Crystal, Symmetry, System, experiment, Method, Remark, Result
tetragonal Pt3Ni3Sn2, P-4m2, -, -, PBEsol, doubtful, electronic DOS in a window of about ±0.2 eV centered on the Fermi energy 0.396 states/eV per atom
rhombohedral InAlSeTe2, R3m, in the InSbSeTe2 lattice, -, rVV10, -, ⟨dNN⟩ 2.892 Å; mean distance between the aluminum site and the 6 closest atoms 2.900 Å
hexagonal HfFeGe, P-62m, -, -, PBE, -, electronic DOS in a window of about ±0.2 eV centered on the Fermi energy 0.656 states/eV per atom; degree of spin polarisation around EF 40.57 %; maximum spin magnetic moment on a single atom 1.037 Bohr magnetons
Cd2Hg2STe3, Pm, -, -, r²SCAN, doubtful: it includes the strain energy of another functional's geometry, formation enthalpy -0.39 eV/atom
rhombohedral YInN2, R-3m, -, -, PBE0@PBE, -, calculated min. direct gap 3.689 eV
Hf3Nb3C5, Cm, -3% biaxial strain in the (100) plane, -, PBE, -, electronic DOS in a window of about ±0.4 eV centered on the Fermi energy 0.277 states/eV per atom; strain energy 34.73 meV/atom; average in-plane stress (tensile positive) -15.10 GPa
Ga3AlP4, Amm2, at 1.5 GPa, -, PBEsol, -, mean atomic volume 19.9 Å^3/atom
Sn3TeSe3S2, R3, -, -, PBEsol, -, calculated density 5.570 g cm⁻³; ⟨dNN⟩ 2.663 Å; a-axis lattice constant 6.602 Å; c lattice constant 18.60 Å; mean distance between the tin site and the 6 closest atoms 2.711 Å
HfNiGeSi, Pm, +2.4% biaxial strain in the (001) plane, -, PBE, -, first-shell Si bond distance (max.) 2.469 Å; lattice strain Δd/d0 of the (001) planes -2.337 %
ZnCu2SnO5, P3m1, -, -, LDA, doubtful: it includes the strain energy of another functional's geometry, formation enthalpy -1.19 eV/atom
orthorhombic MnHg2Ga2, Fmmm, -, -, vdW-DF-C09, not the ground state, electronic DOS in a window of about ±0.2 eV centered on the Fermi energy 0.528 states/eV per atom; degree of spin polarisation around EF -88.11 %; maximum spin magnetic moment on a single atom 1.253 Bohr magnetons
tetragonal SrCaPb2Se6, I-42m, -, -, MACE-MPA-0 (machine-learned potential), without LO-TO splitting, ω_max(Γ) 262 cm⁻¹
GaVO4, Cmmm, -, -, LDA (VWN), -, CBM effective mass 0.67 m0
orthorhombic Bi, Pmma, initial space group: Pmma, Bi (R-3m): volume 35.39 Å³/atom (diffraction), PET-MAD-S 1.6 (machine-learned potential), doubtful, mean atomic volume 34.5 Å^3/atom
TiSn3S8, R-3m, -, -, WC, -, hole eff. mass (directional harmonic avg.) 0.922 m0
orthorhombic BiNbO4, Cmmm, -, -, PET-OMAD-S (machine-learned potential), -, softest optical mode frequency at q = 0 (negative if unstable) -148.0 cm⁻¹
CdGa2O4 spinel, -, +1% isotropic strain within the (001) plane, -, GFN1-xTB (tight binding), -, strain energy 0.567 meV/atom; average in-plane stress (tensile positive) 0.717 GPa
tetragonal Sr2ZrTiO6, P4/mmm, P4/mmm atomic arrangement with 33% mixed pairs, -, rigid-ion Morse (force field), -, mean atomic volume 13.3 Å^3/atom
tetragonal BeCdSi2P4, I-4, pressure: 8 GPa, -, PET-OMat-S (machine-learned potential), -, mean atomic volume 17.7 Å^3/atom
trigonal CdB2I8, P-3m1, -, -, PBE+D3(BJ), -, formation enthalpy -0.28 eV/atom
A-La2O3, -, -, "highest zone-centre phonon 408 cm⁻¹ (single crystal, Raman spectroscopy)", PBEsol, without LO-TO splitting, ω_max(Γ) 439 cm⁻¹
monoclinic GeSi2, C2/m, uniaxial strain ∥ [100]: -3%, -, HSE06@PBE, -, calculated bandgap 0.68 eV
orthorhombic Tl2Ga2SeTe3, Fmm2, uniaxial strain ∥ [100]: +1.5%, -, PBEsol, -, "strain energy 1.210 meV/atom; σ (uniaxial, tension positive) 0.950 GPa"
β-Mn2V2O7, -, "+3% strain along the [100] axis, no transverse cell relaxation", -, r²SCAN, doubtful, hole eff. mass (directional harmonic avg.) 0.810 m0